Computed values

Within r2SCAN+U+rVV10, K3TiCl6 (No. 14) is found to have an atomic volume of 27 Å3/atom.

Within r2SCAN, Bi6NbO12 (No. 148) is found to have an atomic volume of 15 Å3/atom.

NH4Sm(C2O4)(SO4)·H2O (No. 14) was studied in r2SCAN+rVV10, where its atomic volume equals 10 Å3/atom.

Within r2SCAN, Ti3Pd2Zn3 (No. 71) is found to have an atomic volume of 15 Å3/atom.

BaMg10Al2 (No. 69) was studied in r2SCAN, where its atomic volume equals 24 Å3/atom.

Within r2SCAN, Ni5Zn2Sb (No. 139) is found to have an atomic volume of 12 Å3/atom.

Within r2SCAN, Co2Ni3Cu (No. 164) is found to have an atomic volume of 11 Å3/atom.

Nb5W4Mn (P4/mmm) was studied in r2SCAN, where its atomic volume equals 17 Å3/atom.

La8Ga2Sn (No. 12) was studied in r2SCAN, where its atomic volume equals 31 Å3/atom.

Ba6SnGe2 (No. 71) was studied in r2SCAN, where its atomic volume equals 42 Å3/atom.

Within r2SCAN, ordered Hf1.5Zr1.5Pt2 (No. 6) is found to have an atomic volume of 20 Å3/atom.

CsRbHBr3 (No. 63) was studied in r2SCAN+rVV10, where its atomic volume equals 39 Å3/atom.

Within r2SCAN+rVV10, Rb3NpS4 (No. 13) is found to have an atomic volume of 31 Å3/atom.

Fr2RbSiF7 (Cmmm) was studied in r2SCAN, where its atomic volume equals 19 Å3/atom.

Within r2SCAN+U, CrTiO4 (No. 12) is found to have an atomic volume of 11 Å3/atom.

Within r2SCAN+rVV10, K2TlPaS4 (No. 10) is found to have an atomic volume of 28 Å3/atom.

Within r2SCAN, NaHg3F8 (No. 221) is found to have an atomic volume of 14 Å3/atom.

Cs2TaF7 (No. 15) was studied in r2SCAN, where its atomic volume equals 19 Å3/atom.

YGaSnBr6 (No. 102) was studied in r2SCAN+rVV10, where its atomic volume equals 35 Å3/atom.

Within r2SCAN, VPt2Ag (No. 123) is found to have an atomic volume of 15 Å3/atom.

RbBaDyBr6 (No. 163) was studied in r2SCAN+rVV10, where its atomic volume equals 40 Å3/atom.

Ca3Cu8Sn4 (P63mc) was studied in r2SCAN, where its atomic volume equals 18 Å3/atom.

manganese(III) fluoride (No. 2) was studied in r2SCAN+U, where its atomic volume equals 13 Å3/atom. Experimentally, MnF3 (C2/c) has a volume of 12.55 Å³/atom (diffraction).

Within r2SCAN+rVV10, ordered NaI0.2Br0.8 (No. 139) is found to have an atomic volume of 27 Å3/atom.

Within r2SCAN+rVV10, Sr8P5Te (I-4) is found to have an atomic volume of 29 Å3/atom.

Within r2SCAN+rVV10, CsAsH2 (No. 59) is found to have an atomic volume of 27 Å3/atom.

Within r2SCAN, Hf4GaSiC2 (P-6m2) is found to have an atomic volume of 16 Å3/atom.

Within r2SCAN, Au5InTe (No. 123) is found to have an atomic volume of 21 Å3/atom.

Within r2SCAN, TbCo6Ge6 (No. 191) is found to have an atomic volume of 13 Å3/atom.

Within r2SCAN+rVV10, TlBCl4 (No. 114) is found to have an atomic volume of 26 Å3/atom.

Within r2SCAN, Hf2ZrNiCu2Ga3 (Amm2) is found to have an atomic volume of 16 Å3/atom.

Within r2SCAN, V2Rh5Ir (No. 38) is found to have an atomic volume of 13 Å3/atom.